Simulation summary

With r²SCAN+U, we obtain for As2 Fe3 O16 [P-1] a mean Bader charge (Fe) of 1.89 e, a mean Bader charge (As) of 2.85 e and a mean Bader charge (O) of -0.71 e.
Calculations on Fe5Zn2Al [I4/mmm] with r²SCAN+SOC yield an orbital moments (spins along c, Zn) of -0.002 μB, an orbital moments (spins along c, Al) of -0.002 μB, an orbital moments (spins along a, Zn) of -0.003 μB and an orbital moments (spins along a, Al) of -0.002 μB.
Calculations on Rh2 Sn1 [Pnma] with r²SCAN+SOC yield a magnetic anisotropy constant of 0.086 MJ/m³ and a magnetic anisotropy energy of 0.013 meV per magnetic atom.
With r²SCAN+rVV10, we obtain for CuC4N2H4Cl2 [C2/m] (at 300 K) a lattice thermal conductivity (a) of 0.95 W/(m K), a lattice thermal conductivity (b) of 4.4 W/(m K) and a lattice thermal conductivity (c) of 1.7 W/(m K).
Calculations on B2 PdIn with MS2 yield a formation energy of -0.57 eV/atom. In experiments on PdIn (Pm-3m), the formation enthalpy is -122.8 kJ/mol, or -0.6364 eV/atom (powder, 320 K, liquid-tin solution calorimetry).
With r2SCAN, we obtain for the 193Ir Mössbauer spectrum of Zr2IrSi2 [Immm] a quadrupole splitting (Ir) of 1.55 mm/s, a field gradient Vzz (Ir) of 10.0 ×10²¹ V/m² and a field gradient's asymmetry (Ir) of 0.09.
Calculations on Ba1 Cl8 In2 Pa1 [Pmmm] with r²SCAN+rVV10 yield a mean Bader charge (Ba) of 1.62 e, a mean Bader charge (In) of 0.84 e, a mean Bader charge (Pa) of 2.52 e and a mean Bader charge (Cl) of -0.73 e.
With r²SCAN+SOC, we obtain for Co1 Pt1 Rh4 [P4/mmm] a magnetic anisotropy constant of 0.19 MJ/m³ and a magnetic anisotropy energy of 0.095 meV per magnetic atom.
Calculations on gold-197 Mössbauer spectra of Au1 O6 Pt2 Zn1 [Cmmm] with r2SCAN yield a quadrupole splitting (Au) of 3.57 mm/s, a field gradient Vzz (Au) of 33.4 ×10²¹ V/m² and a field gradient's asymmetry (Au) of 0.19.
Calculations on I4/mmm CaO2(001) on Fm-3m PbS(100) with r²SCAN+rVV10 with HSE06 band edges (remark: this method missed its lab check) yield a conduction offset (film less substrate) of 2.39 eV.
Calculations on Ni2Ir [Cmcm] with r²SCAN+SOC yield an orbital moments (spins along a, Ir) of 0.085 μB and an orbital moments (spins along b, Ir) of 0.078 μB.
Calculations on a vanadium-for-Mg substitution in ordered Mg0.75Cd0.125Zn0.125O [P4/mmm] (1b lattice site, (x, y, z) = (0, 0, 0.5), growth limit where this defect forms most easily) with r²SCAN with HSE06 band edges yield a formation energy with Fermi level at valence band top (charge +3) of -0.83 eV, a formation energy with Fermi level at valence band top (charge +2) of -1.05 eV, a formation energy with Fermi level at valence band top (charge +1) of -0.47 eV and a formation energy with Fermi level at valence band top (charge 0) of 1.42 eV.
Calculations on BaAu2In [P63/mmc] with r2SCAN yield a field gradient Vzz (Au) of 25.2 ×10²¹ V/m² and a field gradient's asymmetry (Au) of 0.00.
Calculations on Hf3Co2Ir [Cmmm] with r²SCAN+SOC yield a magnetic anisotropy constant of 0.23 MJ/m³, a magnetic anisotropy energy of 0.071 meV per magnetic atom, a magnetic anisotropy field of 1.8 T, a magnetic hardness parameter of 1.72 and a bound on the energy product of 19 kJ/m³.
Calculations on the 193Ir Mössbauer spectrum of Ca2ScIrO6 [P21/c] with r2SCAN yield a quadrupole splitting (Ir) of -0.83 mm/s, a field gradient Vzz (Ir) of -5.03 ×10²¹ V/m² and a field gradient's asymmetry (Ir) of 0.64.
Calculations on Al3 Cl1 Ge3 Na4 O12 [P-43n] with r2SCAN yield a hole Frohlich coupling of 15.1.
Calculations on Mg2CrBr6 [C2/m] with r²SCAN+SOC yield an orbital moments (spins along [301], Cr) of 0.013 μB and an orbital moments (spins along b, Cr) of -0.005 μB.
With r²SCAN+SOC, we obtain for Ag1 Pd8 [I4/mmm] a magnetic anisotropy constant of 0.59 MJ/m³ and a magnetic anisotropy energy of 0.063 meV per magnetic atom.
With DD-RSH-CAM, we obtain for Ti on Al's site in MgAl2TiO6 [R3] (site 3a at 0 0 0.21) a transition level below conduction band (+1/0) of 2.00 eV.
Calculations on Cs2OsCl5F [I4mm] with r²SCAN+rVV10 yield a field gradient Vzz (Os) of 30.1 ×10²¹ V/m² and a field gradient's asymmetry (Os) of 0.00.
Calculations on Al1 In1 Mn1 Se4 [I-4] with r²SCAN+rVV10 yield a rms displacement at 298 K (Mn, c) of 0.130 Å, a rms displacement at 298 K (Mn, perpendicular to c) of 0.121 Å, a rms displacement at 298 K (In, c) of 0.120 Å, a rms displacement at 298 K (In, perpendicular to c) of 0.114 Å, a rms displacement at 298 K (Al, c) of 0.105 Å and a rms displacement at 298 K (Al, perpendicular to c) of 0.119 Å.
Calculations on Mn4 N12 P6 S1 [I-43m] (calculated at 300 K) with r2SCAN yield a frequency below which heat is carried (50%) of 61 cm-1 and a frequency below which heat is carried (90%) of 142 cm-1.
Calculations on Tm3Os [Pnma] with r2SCAN yield a field gradient Vzz (Os) of 13.4 ×10²¹ V/m², a field gradient's asymmetry (Os) of 0.21, a quadrupole coupling size (Os) of 279 MHz and a highest NQR line (Os) of 141 MHz.
Calculations on holes in MgHg4Se5 [I-4m2] with r²SCAN+SOC (remark: The undoped crystal's own electrons and holes change the coefficient by 10 μV/K or more up to 10¹⁹ per cm³ at 300 K, up to 10²⁰ at 600 K and up to 10²⁰ at 900 K, and the second set's often at heavier doping and lower temperature too. Those values, of which some even have their sign reversed, hang on the gap, and on giving electrons and holes the same relaxation time. r2SCAN can close a real gap. HSE06 gives these bands a gap of 0.32 eV) yield a Seebeck coefficient at 600 K (doping 1e+19 per cm³) of 6 μV/K.